Computed values

Q: What does r2SCAN+rVV10 give for GaGeF7 (C222_1, no. 20)?
A: The magnetization M is 0.00 Bohr magnetons per atom.

Q: What does r²SCAN give for Nd2Zr3N3 (P4_2/m, no. 84) (non-spin-polarized)?
A: The cell volume per atom is 17.5 Å3/atom.

Task: estimate the r²SCAN result for Ti5VCrBi (P4/mmm, no. 123).
Answer: compression modulus 99 GPa

Task: estimate the r2SCANh result for TiTa2O7 (C2/m, no. 12).
Answer: cell volume per atom 13.3 Å3/atom

Task: estimate the HSE06 result for B2 rubidium chloride.
Answer: calculated min. direct gap 6.59 eV
As measured, RbCl (rock salt, Fm-3m) has a band gap of 8.5 eV (mostly low-temperature values).

Task: estimate the r²SCAN result for Y7Ge (Cmcm).
Answer: magnetization M 0.00 Bohr magnetons per atom

Task: estimate the B3LYP result for Ir2WO6 (Pbcn, no. 60).
Answer: magnetization M 0.00 Bohr magnetons per atom

Task: estimate the r2SCAN+rVV10 result for SiAs2Se7 (P1, no. 1).
Answer: E_f -0.20 eV/atom

Q: What does r²SCAN give for Ti2FeCoSi (Cm, no. 8)?
A: The mass density is 6.10 g/cc and the E_coh is 5.19 eV/atom.

Task: estimate the r²SCAN result for the Cr5B3(2 1 3) surface (I4/mcm, no. 140) (non-spin-polarized).
Answer: surface energy σ 3.44 J/m²

Task: estimate the r²SCAN result for alpha-quartz SiO2 (P3221).
Answer: cell volume per atom 12.6 Å3/atom
Experimentally, SiO2 (P3221) has a volume of 12.56 Å³/atom (298 K, diffraction).

Task: estimate the r2SCAN+rVV10 result for Ac3MgAgAs4 (R3m).
Answer: compression modulus 66 GPa